Within evGW0@r²SCAN, GaAlSeS in P3m1 (-1% biaxial strain in the (0001) plane) is found to have a calculated lowest direct band-gap energy E_dir of 3.550 eV.
Zn₆HgCdSe₈ in #156 was studied in Stillinger-Weber (force field), where its mean atomic volume equals 24.0 Å3/atom.
Within r²SCAN+D3(BJ), Nb₄Si₃GeS₄ in #121 is found to have a density ρ of 5.862 g cm⁻³, a mean distance to the closest neighbouring atom of 2.550 angstrom, a unit-cell edge length a of 4.895 angstrom, a cell parameter along the c axis of 15.53 angstrom and an average S-site bond length (4 nearest neighbors) of 2.619 angstrom.
Pb₅Ge₂Si₃ in #160 was studied in r2SCAN, where its density ρ equals 7.286 g cm⁻³, its mean distance to the closest neighbouring atom equals 2.598 angstrom, its unit-cell edge length a equals 3.788 angstrom, its cell parameter along the c axis equals 69.62 angstrom and its average Pb-site bond length (4 nearest neighbors) equals 3.323 angstrom.
Al4Sb3Se in Pmm2 was studied in HSE06, where its calculated band gap equals 0.00 eV.
Within r2SCAN, TaRbSe₂ in #187 is found to have an electron band mass of 0.59 m_e.
Within GFN1-xTB (tight binding), Al₃GaP₃Sb in #8 (under uniaxial strain of -3% in the [010] direction) is found to have an energy relative to the unstrained structure of 6.461 meV atom⁻¹ and a uniaxial stress (tension positive) of -3.155 GPa.
Within HSE06+D3(BJ), Lu₂YF₃Br₆ in #12 is found to have a formation energy from the elements of -2.94 eV atom⁻¹.
Within r2SCAN, WNb in #65 (P = 2.5 GPa) is found to have an electrical resistivity at 300 K of 5.0 micro-ohm cm.
Within rVV10, Pt₂Hf₂Se₇Te in #156 (remark: without LO-TO splitting) is found to have a highest optical phonon frequency at Γ of 211 cm⁻¹.
Within PET-OMat-S (machine-learned potential), IrLu in #194 is found to have a mean atomic volume of 21.9 Å3/atom. In experiments on IrLu (Pm-3m), the volume is 18.50 Å³/atom (diffraction).
Within HSE06, InYN₂ in #122 (lattice parameters set to YGaN₂ values) is found to have a calculated band gap of 3.05 eV.
Within WC, BiInMg in #216 is found to have a B0 of 40 GPa.
Within MS-PBEl, Al₆RhSr in #123 is found to have a DOS within ~0.2 eV of EF of 0.341 states/eV per atom.
Within HSE06, Mg₂SrAs₂ in #139 is found to have a calculated lowest direct band-gap energy E_dir of 1.748 eV.
Within PBEsol, LuSbO₄ in #13 is found to have a B0 of 103 GPa.
Within PET-MAD-S 1.6 (machine-learned potential), AlIn₅P₄As₂ in #156 is found to have a mean atomic volume of 25.9 Å3/atom.
Within mBEEF, CuNbTiHf in #99 (lattice parameters set to HfTiNbAu values) is found to have a DOS within ~0.2 eV of EF of 1.199 states/eV per atom and an average Fermi velocity of 3.230 10⁵ m/s.
Y3Ru2In in P4/mmm was studied in PBEsol, where its ρ0 × λ (∥ c) equals 13.18 10⁻¹⁶ Ω m².
Within r2SCAN, BeCaGe in #216 is found to have a formation energy from the elements of -0.11 eV atom⁻¹.
Within HSE06, Li₂RbCsI₄ in #44 is found to have a calculated band gap of 4.59 eV.
HfAl₂N in #71 was studied in PET-OMat-S (machine-learned potential), where its formation energy from the elements equals -0.57 eV atom⁻¹.
Within PBEsol, SrO in P63/mmc (started as wurtzite) (remark: without LO-TO splitting) is found to have a highest optical phonon frequency at Γ of 317 cm⁻¹. Measurements on SrO (Fm-3m) find a highest zone-centre phonon of 224 cm⁻¹.
Within PET-MAD-S 1.6 (machine-learned potential), NaIn2Br3 in Immm is found to have a frequency of the lowest Γ-point optical mode (negative values denote imaginary frequencies) of -32.02 cm⁻¹.